crystal, symmetry, method, lattice constant a [Å], lattice constant c [Å], density [g/cm³], mean distance to the nearest neighbour [Å], mean distance from Te to its 20 nearest neighbours [Å], experiment
Bi2O2Te, I4/mmm, r2SCAN meta-GGA, 3.992, 12.79, 9.406, 2.564, 3.683, "a = 3.98, c = 12.7 Å (tetragonal layered)"